{"compound": "NbLi2KS4", "space_group": "I-42m", "method": "r²SCAN+D3", "volume [Å³/atom]": 23.1}
{"compound": "NaLaRuH6", "space_group": "F-43m", "method": "r2SCAN meta-GGA", "volume [Å³/atom]": 10.8}
{"compound": "SnTi4Na4O12", "space_group": "P3", "method": "r2SCAN meta-GGA", "volume [Å³/atom]": 11.4}
{"compound": "IrSrH7", "space_group": "Cmcm", "method": "r²SCAN+rVV10", "volume [Å³/atom]": 9.7}
{"compound": "ZnSm3C", "space_group": "Pm-3m", "method": "r2SCAN meta-GGA", "volume [Å³/atom]": 25.1}
{"compound": "Cs2PoSeS", "space_group": "Cc", "method": "r2SCAN meta-GGA", "volume [Å³/atom]": 38.5}
{"compound": "ZrSeS", "space_group": "P21/m", "method": "r²SCAN+rVV10", "volume [Å³/atom]": 24.4}
{"compound": "MoCu2Te4", "space_group": "I-42m", "method": "r²SCAN+rVV10", "volume [Å³/atom]": 27.6}
{"compound": "Ca2Ba2CTe2", "space_group": "I4/mmm", "method": "r²SCAN+rVV10", "volume [Å³/atom]": 31.9}
{"compound": "NaCu2S2", "space_group": "P-3m1", "method": "r²SCAN+rVV10", "volume [Å³/atom]": 16.6}
{"compound": "BaCuGe", "space_group": "P63/mmc", "method": "r²SCAN+rVV10", "volume [Å³/atom]": 25.6}
{"compound": "K2MgTe2", "space_group": "Ibam", "method": "r²SCAN+rVV10", "volume [Å³/atom]": 36.9}
{"compound": "Tl4RbBr5", "space_group": "P4/mmm", "method": "r²SCAN+rVV10", "volume [Å³/atom]": 31.3}
{"compound": "Ga3Cu4Nb6", "space_group": "P212121", "method": "r2SCAN meta-GGA", "volume [Å³/atom]": 15.0}
{"compound": "Y4PdGa12", "space_group": "Im-3m", "method": "r2SCAN meta-GGA", "volume [Å³/atom]": 18.6}
{"compound": "Tc2MoZr", "space_group": "P4/mmm", "method": "r2SCAN meta-GGA", "volume [Å³/atom]": 16.3}
{"compound": "TlK", "space_group": "Cmce", "method": "r2SCAN meta-GGA", "volume [Å³/atom]": 40.1}
{"compound": "RhLa2Ge3", "space_group": "P-6m2", "method": "r2SCAN meta-GGA", "volume [Å³/atom]": 23.2}
{"compound": "Sr3KGe4", "space_group": "Pmm2", "method": "DFT (PBEsol)", "volume [Å³/atom]": 28.6}
{"compound": "Cu3Li2KN2", "space_group": "C2", "method": "r2SCAN meta-GGA", "volume [Å³/atom]": 15.2}
{"compound": "K2SiF6", "space_group": "P-3m1", "method": "r2SCAN meta-GGA", "volume [Å³/atom]": 13.3, "observed": "K2SiF6 (Fm-3m): volume 14.99 Å³/atom (diffraction)"}
{"compound": "AlNaPo2", "space_group": "I4/mcm", "method": "r²SCAN+rVV10", "volume [Å³/atom]": 30.9}
{"compound": "SrAg2Si2", "space_group": "I4/mmm", "method": "r2SCAN meta-GGA", "volume [Å³/atom]": 20.2, "observed": "volume 20.11 Å³/atom (diffraction)"}
{"compound": "Tl3NbO4", "space_group": "P-3", "method": "r²SCAN+rVV10", "volume [Å³/atom]": 21.7}